Calculated properties

Calculations on WC-type VN in P-6m2 with vdW-DF-cx yield a DOS within ~0.4 eV of E_F of 0.239 states/eV per atom.
Calculations on VHfS4 in P-6m2 with HSE06+D3(BJ) (remark: without LO-TO splitting) yield a highest phonon wavenumber at q = 0 (without LO–TO splitting) of 429 cm^-1.
With HSE06 hybrid DFT, we obtain for In2AgLiSe4 in I-4 a formation energy per atom of -0.78 eV per atom.
Calculations on Cr2Se3 in R-3c with DFT (PBEsol) yield a magnetization M of 1.20 μB/atom.
With GAM, we obtain for CdB2TiO6 in R-3 a calculated band gap E_g of 2.72 eV.
Calculations on InAlGaBP4 in Pm with DD-r²SCANH yield a calculated band gap E_g of 1.30 eV.
With optB88-vdW, we obtain for Si2CSn in Fmm2 (+3.6% biaxial strain in the (001) plane) a strain-induced change in total energy of 27.28 meV per atom and a direction-averaged in-plane stress σ_ip (positive for tension) of 5.879 GPa.
With MACE-MPA-0 (machine-learned potential), we obtain for RbKLi2Se2 in P4mm (+3% biaxial strain in the (110) plane, other dimensions held) a strain-induced change in total energy of 7.010 meV per atom and a direction-averaged in-plane stress σ_ip (positive for tension) of 1.341 GPa.
Calculations on GaAuHf in F-43m (+1% biaxial strain in the (001) plane) with TM yield a strain-induced change in total energy of 1.670 meV per atom and a direction-averaged in-plane stress σ_ip (positive for tension) of 1.584 GPa.
With DFT-LDA, we obtain for gamma-TeO2 (remark: doubtful: it relaxed to a cell whose proportions differ from the given one's by over 8%) a V/N of 13.8 Å3/atom. Experiment gives it a volume of 15.23 Å³/atom (diffraction).
With DFT (PBEsol), we obtain for Zr2TaCN2 in Imm2 a min. optical phonon freq. at Γ (imag. as negative) of 138.3 cm^-1.
With DFT (PBEsol), we obtain for AuAs in Imma (on the lattice of AuP) a mean distance to the closest neighbouring atom of 2.305 angstrom and a mean distance between the arsenic site and the 4 closest atoms of 2.325 angstrom.
Calculations on Ni4MoReTi6 in I4/mmm with r²SCAN+rVV10 yield a formation energy per atom of -0.35 eV per atom.
Calculations on NiBaO3 in P63mc (+3% uniaxial strain along [11-20]) with r2SCAN meta-GGA (remark: doubtful) yield a min. optical phonon freq. at Γ (imag. as negative) of 26.86 cm^-1, a ⟨ε_∞⟩ of 5.490 and an orientationally averaged refractive index in the long-wavelength limit of 2.343.
Calculations on SnOs2Ti in Fm-3m with HSE06 hybrid DFT yield a formation energy per atom of -0.46 eV per atom.
Calculations on KHgInBr6 in P312 with HSE06 hybrid DFT yield a calculated band gap E_g of 3.26 eV.
Calculations on TaScCa2O6 in P4/mmm with WC yield a formation energy per atom of -3.14 eV per atom.
Calculations on AlAgS2 in P-4m2 (at 0.5 GPa) with rev-vdW-DF2 yield a V/N of 21.2 Å3/atom. As measured, AlAgS2 (P3m1) at ambient pressure has a volume of 18.14 Å³/atom (diffraction).
Calculations on InPdNi2 in P4/mmm with r2SCAN meta-GGA yield a DOS within ~0.2 eV of E_F of 0.716 states/eV per atom, a spin polarization near the Fermi level of -66.98 % and a largest atomic spin magnetic moment of 0.443 Bohr magnetons.
Calculations on Al3CuNi2 in Cmmm with r²SCAN+rVV10 yield a V/N of 12.0 Å3/atom.
Calculations on NbTa2SiC4 in P3m1 with PBEsol+DMFT yield a calculated band gap E_g of 0.00 eV.
With SCAN+rVV10, we obtain for HgCd2Te3 in Imm2 a calculated lowest direct bandgap of 0.313 eV.
With r2SCAN meta-GGA, we obtain for Mo3W in Immm (on the lattice of TiMo3) an intrinsic resistivity at 300 K of 5.6 μΩ cm.
Calculations on LaSe2 in Immm (+0.75% biaxial strain in the (010) plane) with BLYP yield a V/N of 32.4 Å3/atom.
With rVV10, we obtain for MnTaS4 in P2/m (remark: doubtful: the cell and its end members may not have kept one structure) a mixing energy relative to MnS2 and TaS2 in the R-3m structure of 6.690 meV per atom.
With TASK, we obtain for AlInO3 in R-3 an electron effective mass of 0.35 m_0.
With HSE06 hybrid DFT, we obtain for Al3InN4 in Pm a calculated lowest direct bandgap of 3.369 eV.
Calculations on Ru3Cr in Pm-3m with WC yield a calculated band gap E_g of 0.00 eV.
Calculations on BaCoSiO6 in P312 (on the lattice of BaIrSiO6) with HSE06 hybrid DFT (remark: without LO-TO splitting) yield a highest phonon wavenumber at q = 0 (without LO–TO splitting) of 705 cm^-1.
Calculations on CdCN2 in R-3m (+1% biaxial strain in the (0001) plane, other dimensions held) with DFT (PBEsol) yield a min. optical phonon freq. at Γ (imag. as negative) of 178.0 cm^-1, a ⟨ε_∞⟩ of 4.603, an orientationally averaged refractive index in the long-wavelength limit of 2.145 and a signed birefringence (n_ε − n_ω) of 0.732.
With HSE06 hybrid DFT, we obtain for TiIn2ZnO6 in R3 a calculated band gap E_g of 4.00 eV.
Calculations on Ni2YbSi2 in I4/mmm with r²SCAN+rVV10 (remark: doubtful: the average over energy may be far from the value at the Fermi level itself, and can even change the other way) yield a DOS within ~0.2 eV of E_F of 1.348 states/eV per atom.